Simulation summary

Calculations on Zr3P2S3 (P-62m) with DFT-PBEsol yield an atomic volume of 19 A^3/atom.
Calculations on CdZn3Te4 (Cm) (-2.25% biaxial strain in the (001) plane) with WC yield an atomic volume of 29 A^3/atom.
Calculations on orthorhombic CuH₄P (Cmmm) (under 4 GPa) with optB86b-vdW yield an atomic volume of 8 A^3/atom.
Calculations on tetragonal O₆Pb₂TaZr (P4/mmm) with DFT-PBEsol yield an atomic volume of 14 A^3/atom.
With DFT-PBEsol, we obtain for fluorite-type PtSn₂ (-2.4% (001) biaxial strain) an atomic volume of 22 A^3/atom. As measured, unstrained PtSn2 (Fm-3m) has a volume of 22.19 Å³/atom (diffraction).
Calculations on tetragonal N₂Sr₂Zn (I4/mmm) with DFT-PBEsol yield an atomic volume of 19 A^3/atom. In experiments on N2Sr2Zn (I4/mmm), the volume is 19.24 Å³/atom (diffraction).
Calculations on hexagonal ordered Si₀.₅Sn₀.₅ (P6₃mc) (+1% (0001) biaxial strain) with GFN1-xTB (tight binding) yield an atomic volume of 28 A^3/atom.
Calculations on hexagonal CoCr₆Mo (P6̄m2) with DFT-PBEsol yield an atomic volume of 12 A^3/atom.
Calculations on tetragonal FeMnNi₅Pd (P4/mmm) (-1.6% (100) biaxial strain) with DFT-PBEsol yield an atomic volume of 11 A^3/atom.
With DFT-PBEsol, we obtain for monoclinic O₃SiZn (Cm) (+1% (001) biaxial strain) an atomic volume of 10 A^3/atom. When unstrained O3SiZn (C2/c) is measured, the volume is 11.05 Å³/atom (diffraction).
With SevenNet-0 (machine-learned potential), we obtain for rhombohedral C₂TaTi (R3̄m) (+1.6% [11̄00] uniaxial strain) an atomic volume of 11 A^3/atom.
Calculations on monoclinic GeHfO₈Zr₂ (P2/m) with DFT-PBE yield an atomic volume of 12 A^3/atom.
With DFT-PBEsol, we obtain for trigonal Cr₅FeSe₃Te₃ (P3m1) (-1% (0001) biaxial strain) an atomic volume of 18 A^3/atom.
With DFT-PBE, we obtain for CdAs (P63/mmc) an atomic volume of 23 A^3/atom.
With DFT (LDA), we obtain for tetragonal Ge₂HfTa (P4/mmm) an atomic volume of 18 A^3/atom.
With PET-MAD-S 1.6 (machine-learned potential), we obtain for rhombohedral MoN₂Zr (R3̄m) (-1.5% (0001) biaxial strain) an atomic volume of 11 A^3/atom.
Calculations on Ag3Cu4Al3 (P3m1) (+1.5% biaxial strain in the (0001) plane) with EAM (force field) yield an atomic volume of 15 A^3/atom.
Calculations on tetragonal Ag₂Si₂Sr (I4/mmm) (under 1 GPa) with DFT-PBE yield an atomic volume of 20 A^3/atom. When Ag2Si2Sr (I4/mmm) at ambient pressure is measured, the volume is 20.11 Å³/atom (diffraction).
With PBE+D3(BJ), we obtain for ZrSeTe (P-6m2) an atomic volume of 27 A^3/atom.
With RPBE, we obtain for h-NSc (P6₃/mmc) an atomic volume of 14 A^3/atom. Experiment gives NSc (Fm-3m) a volume of 10.94 Å³/atom (diffraction).
With r²SCAN+rVV10, we obtain for CdCl2-type Cl₂Ni (-2% (0001) biaxial strain) an atomic volume of 19 A^3/atom. When unstrained Cl2Ni (R-3m) is measured, the volume is 20.31 Å³/atom (diffraction).
Calculations on orthorhombic GeO₆Si₂ (C222) (+1.6% [100] uniaxial strain) with rigid-ion Morse (force field) yield an atomic volume of 15 A^3/atom.
With MACE-MPA-0+D3(BJ) (machine-learned potential), we obtain for ScInN2 (R-3m) an atomic volume of 12 A^3/atom.
Calculations on hexagonal GaTi₂ (P6₃/mmc) (under 2.5 GPa) with PET-OMat-S (machine-learned potential) yield an atomic volume of 16 A^3/atom. Measurements on GaTi2 (P63/mmc) at ambient pressure find a volume of 16.15 Å³/atom (diffraction).